Simulation summary

Task: estimate the PBEsol result for monoclinic Cd$_{2}$ZnTe$_{3}$ (C2, no. 5).
Answer: mean distance from Te to its 4 nearest neighbours 2.750 Å

Q: What does PBE give for tetragonal TaNbTe$_{8}$ (P422, no. 89)?
A: The density is 7.063 g/cm³, the mean distance to the nearest neighbour is 2.900 Å, the lattice constant a is 6.628 Å, the lattice constant c is 6.929 Å, the mean distance from Nb to its 8 nearest neighbours is 2.901 Å and the mean distance from Ta to its 8 nearest neighbours is 2.900 Å.

Q: What does PBEsol give for a neutral gold antisite on the sodium site (Au$_{Na}$) (next to 4 Na and 4 Sn) in cubic Na$_{2}$AuSn (F$\bar{4}$3m, no. 216) (32-site supercell, all Δμ = 0 relative to the elemental phases)?
A: The defect formation energy is -0.21 eV.

Task: estimate the PBE result for the monoclinic GeSiN$_{2}$O(010) surface (Cc, no. 9) (film thickness 11.3 Å) (remark: doubtful: it includes the strain energy of another functional's geometry).
Answer: surface energy 1.75 J/m2

Q: What does PBE give for orthorhombic ZrNbN$_{2}$ (Pmma, no. 51) (remark: doubtful: it includes the strain energy of another functional's geometry)?
A: The energy of formation is -1.38 eV/atom.

Q: What does PBE0@PBE give for the hexagonal Zn$_{2}$SSe(10$\bar{1}$0) surface (P6$_{3}$mc, no. 186) (film thickness 10.1 Å)?
A: The ionization energy is 6.62 eV.

Q: What does PBEsol give for the monoclinic HfTiO$_{4}$(010) surface (Pc, no. 7) (film thickness 4.9 Å)?
A: The electron affinity is 4.34 eV.

Q: What does r2SCAN+D3(BJ) give for a 2D slab of rhombohedral GaS (R$\bar{3}$m, no. 166) (thickness of 2 layers)?
A: The calculated smallest direct gap is 2.495 eV.
When GaS (3-layer polytype, R-3m) is measured, the band gap is 2.55 eV (film, room-temperature photoluminescence).

Task: estimate the r2SCAN+D4 result for B1 AlAs.
Answer: energy of formation -0.28 eV/atom
Experimentally, AlAs (zincblende, F-43m) has a formation enthalpy of -116.3 kJ/mol (300 K).

Q: What does PBE give for the orthorhombic ScAlN$_{2}$(010) surface (Pmmn, no. 59) (film thickness 4.4 Å)?
A: The calculated smallest direct gap is 1.532 eV.

Q: What does PBEsol give for the tetragonal HfTiC$_{2}$(110) surface (P4/mmm, no. 123) (film thickness 4.5 Å) (remark: doubtful)?
A: The work function is 3.52 eV.

Q: What does AM05 give for the trigonal WAlN$_{2}$(11$\bar{2}$0) surface (P3m1, no. 156) (film thickness 8.9 Å) (remark: doubtful: it includes the strain energy of another functional's geometry)?
A: The surface energy is 1.51 J/m2.